Simulation summary

r2SCAN meta-GGA run on rhombohedral RbPd₂O₃ in R-3m, #166 finished: volume = 17.6 Å³ per atom
r2SCAN meta-GGA run on β-PdCu finished: volume = 13.2 Å³ per atom [measured: volume = 13.34 Å³/atom (diffraction)]
r2SCAN meta-GGA run on cubic V₃Fe₂N in P4₁32, #213 finished: volume = 11.2 Å³ per atom
r2SCAN meta-GGA run on orthorhombic ZrCoIr in Imma, #74 finished: volume = 15.5 Å³ per atom
r2SCAN meta-GGA run on orthorhombic RhPd₂ in Immm, #71 finished: volume = 14.7 Å³ per atom
r2SCAN meta-GGA run on tetragonal La₂Rh₃CuSi₄ in P-4m2, #115 finished: volume = 17.6 Å³ per atom
r²SCAN+rVV10 run on orthorhombic RbTiBr₅ in Imm2, #44 finished: volume = 40.7 Å³ per atom
r²SCAN+rVV10 run on triclinic C₁₄H₁₄Au₂Cl₂FeO₂ in P-1, #2 finished: volume = 10.9 Å³ per atom